Computed values

PBE0 gives AgHgPS4 (Pc) a theoretical maximum gap around the Fermi energy of 3.226 eV and a theoretical highest occupied to lowest unoccupied eigenvalue gap of 3.226 eV. Measurements on it find a band gap of 2.63 eV (optical band gap).
LDA predicts that silver-site gold in AgKF<sub>4</sub> (I4/mcm, tetragonal) (site fraction 1/4) (remark: doubtful) has a theoretical maximum gap around the Fermi energy of 2.254 eV.